First-principles data

We ran PBEsol on B2 RuV (Pm-3m) and found that its atomic volume is 13.2 Å³/atom. When it is measured, the volume is 13.50 Å³/atom (diffraction).
We ran PBEsol+D3 on Li2HgSiS2Se2 (Fmm2) and found that its atomic volume is 21.3 Å³/atom.
When GaHf<sub>2</sub>N (R3m) is calculated with MACE-MPA-0 (machine-learned potential), the atomic volume is 15.6 Å³/atom.
When NiZn7 (Fm-3m) (-3.6% biaxial strain in the (111) plane) is calculated with PET-OMAD-S (machine-learned potential), the atomic volume is 12.6 Å³/atom.
We ran rev-vdW-DF2 on Hf2Pt2S3Se5 (P3m1) (at 2 GPa) and found that its atomic volume is 21.1 Å³/atom.
When Ga<sub>2</sub>InBP<sub>4</sub> (Imm2) is calculated with PBEsol, the atomic volume is 19.0 Å³/atom.
When Si3Ge7 (I-4m2) (+2.4% uniaxial strain along [100]) is calculated with Tersoff (force field), the atomic volume is 22.1 Å³/atom.
When Ga<sub>5</sub>AlCu<sub>2</sub>La<sub>2</sub> (Amm2) is calculated with PBEsol, the atomic volume is 18.7 Å³/atom.